Within r2SCAN+rVV10, Th2SiO6 in C2 is found to have a magnetization M of 0.0 μB per atom. Within r2SCAN+rVV10, LiBaSb in P63/mmc is found to have a formation energy per atom of -1.1 eV/atom. Within r2SCAN with independent particles and HSE06's gap, where absorption reaches 1 per μm, Ca4CdO5 in P4/nmm (remark: by direct transitions alone, 0.56 eV above the indirect gap) is found to have a photon energy at which the absorption coefficient reaches 1 μm⁻¹ of 3.43 eV. Ca2RhH5 in I4mm was studied in derived from G₀W₀@r2SCAN (with r2SCAN's spin-orbit coupling added), where its calculated G0W0+SOC band-gap mismatch relative to a target of 0.95 eV equals 0.66 eV. Within HSE06, ilmenite-type AgSbO3 is found to have a calculated band gap of 1.8 eV. In the lab, it shows an optical gap of 2.5 eV (at room temperature, by spectroscopic ellipsometry, on a pressed pellet). Within HSE06, CaNbO2F3 in Cc is found to have a calculated band gap of 5.2 eV. orthorhombic CaSiN2 was studied in r²SCAN, where its magnetization M equals 0.0 μB per atom. Within DD-r2SCANH with spin-orbit coupling, PbF2 in Fm-3m is found to have a minimum direct energy gap less the fundamental gap with the dielectric-dependent hybrid DD-r²SCANH of 0.13 eV. RbZn2PPo in I4mm was studied in r²SCAN, where its density equals 5.61 g/cm^3, its E_compound − E_competing phases equals 53 meV per atom and its cohesive energy (E_coh) equals 2.38 eV/atom. Within r²SCAN, NbBeZnB2 in I-4m2 is found to have a formation energy per atom of -0.2 eV/atom. shandite-type Ni3In2Se2 was studied in PBEsol with the coupling to phonons, where its Sommerfeld coefficient equals 14.58 mJ/(mol K²). Within r²SCAN, LaC2 in Cmcm is found to have a magnetization M of 0.0 μB per atom. Within r²SCAN, CsKSn2As2 in Pm is found to have a density of 4.37 g/cm^3, an E_compound − E_competing phases of 64 meV per atom and a cohesive energy (E_coh) of 2.73 eV/atom. Tl2HgGeSe4 in I-42m was studied in HSE06, where its calculated band gap equals 1.2 eV. When it is measured, the band gap is 1.28 eV (tetragonal I-42m, 300 K, optical absorption). zinc-blende ZnTe was studied in r2SCAN with spin-orbit coupling, where its r²SCAN valence-band split-off gap Δso equals 0.869 eV, its r2SCAN spin splitting at the valence band maximum equals 0.000 meV, its conduction-band-edge spin splitting calculated with r²SCAN equals 0.000 meV, its Rashba parameter at the conduction band minimum (r2SCAN) equals 0.00 eV Å and its valley splitting energy at the top of the valence band with the r2SCAN meta-GGA equals 0.000 meV. Within HSE06, AgCdI3 in Cc is found to have a formation energy per atom of -0.6 eV/atom. LaPd2Ga3 in P6/mmm was studied in PBEsol, where its ω_log equals 11.8 meV, its λL (clean limit) equals 44 nm, its clean-limit coherence length equals 548 nm, its Fermi-surface variation of the superconducting energy gap Δ equals 103 % and its twice the first moment of the Eliashberg function α²F(ω) equals 92 meV². Cs3NbF8 in I-42m was studied in r2SCAN, of the electrons alone, at long wavelengths, where its optical index n equals 1.543 and its optical birefringence equals 0.008. BaSiN2 in Cmce was studied in LDA, where its calculated smallest direct band-gap energy Eg,dir equals 3.10 eV. When it is measured, the band gap is 4.1 eV (powder, diffuse reflectance). LaAuGeH in P-3m1 was studied in r²SCAN, where its density equals 9.30 g/cm^3, its E_compound − E_competing phases equals 4 meV per atom and its DOS at EF equals 0.27 per eV per atom. Within phonons alone in PBEsol, at 300 K, Nb2GaSb3 in P-4m2 is found to have an electron mean free path at 300 K of 11.4 nm. Within r²SCAN, Pd2TlIn in Fm-3m is found to have a magnetization M of 0.0 μB per atom. Nd2Ti3O9 in Pnma was studied in r²SCAN, where its high-frequency dielectric constant equals 5.67, its frequency of the lowest-lying optical mode equals -168 1/cm, its maximum zone-center phonon frequency with LO-TO splitting equals 867 1/cm, its maximum principal value of the titanium Born effective charge tensor equals 8.22 e and its maximum principal refractive index n_max equals 2.43. Within r²SCAN, Pb2OIF in Cmme is found to have an effective mass of electrons of 0.33 m_0. LiTl2Bi in Fm-3m was studied in r2SCAN, for the best-conducting or the mean polarisation (remark: above a zero of ε1 at 0.22 eV that is too damped to count), where its lowest plasmon resonance energy (max-conductivity or avg. polarization) equals 10.89 eV. Rb2OTe in P321 was studied in r²SCAN, where its formation energy per atom equals -1.4 eV/atom. NaGaS2 in I-42d was studied in r²SCAN, where its high-frequency dielectric constant equals 4.28, its minimum optical phonon frequency at q = 0 equals 92 1/cm, its maximum zone-center phonon frequency with LO-TO splitting equals 409 1/cm and its mean polar phonon frequency equals 172 1/cm. SnSe in Cmc21 was studied in r2SCAN+rVV10, where its calculated Kane energy at the minimum direct band gap equals 3.41 eV. RbCd2Bi2 in I4/mmm was studied in r2SCAN+rVV10, for the best-conducting or the mean polarisation, where its lowest plasmon resonance energy (max-conductivity or avg. polarization) equals 1.30 eV. 2M-WS2 in C2/m was studied in r2SCAN+rVV10, where its cell volume per atom equals 18 A^3/atom. When WS2 (R3m) is measured, the volume is 17.74 Å³/atom (diffraction). Within r²SCAN, Li21Nb3Rh2Te4 in P4/nmm is found to have a cell volume per atom of 21 A^3/atom. Within HSE06, LiBaBr3 in Cmcm is found to have a calculated band gap of 5.1 eV.